formula & symmetry & system & expt. & theory & remark & calculated minimum direct band gap [eV] \\
\hline
tetragonal hafnia & - & +1.5% shear deformation between [100] and [001] & unstrained HfO2 (phase not stated): smallest direct gap 5.9 eV & SCAN & - & 5.366 \\
Sb2SeS2 & - & sheet & - & PBEsol & - & 1.774 \\
TaNaN2 & R-3m & in the CuTaN2 lattice & - & PBE & - & 2.058 \\
GeSi11 & C2 & +1.5% shear deformation between [100] and [010] & - & LDA & - & 0.454 \\
GeSiN2O & P21 & under biaxial strain of +1.5% in the (100) plane & - & GW (G₀W₀@PBEsol) & - & 5.502 \\
gallium(II) telluride (GaTe) & R3m & in the GaSe lattice & GaTe (P63/mmc): smallest direct gap 1.45 eV (film, optical transmission) & r²SCAN & doubtful: the gap is so narrow that the bands may be crossed or inverted & 2.287 \\
beta-tellurium trioxide & - & at 15 GPa & - & HSE06@PBE & - & 3.117 \\
silicon carbide (SiC) & P3m1 & +3% strain along the [0001] axis, no transverse cell relaxation & unstrained SiC (3C, F-43m): smallest direct gap 6.0 eV (298 K) & GW (G₀W₀@PBE) & - & 3.770 \\
Zn3In2Si3N8 & Pm & -1% uniaxial strain along [100] & - & PBEsol & - & 0.677 \\
antiperovskite PbCa3O & Pm-3m & - & - & HSE06 & - & 0.488 \\
molybdenum diselenide (MoSe2) & - & 2D form & - & PBE & - & 1.438 \\
ordered Ge0.75Si0.25O2 & P2/m & under biaxial strain of +2.4% in the (010) plane & - & PBEsol & - & 1.849 \\
ordered ZnGe0.5Si0.5N2 & Pc & - & - & HSE06@PBE & - & 4.249 \\
GaScCu2O4 & P-3m1 & - & - & PBE & - & 1.518 \\
HfZrO4 & Pc & +1% uniaxial strain along [010] & - & r²SCAN & - & 4.688 \\
ordered Sr0.5Ca0.5TiO3 & Cmmm & in the SrCaZr2O6 lattice & - & r²SCAN & - & 2.105 \\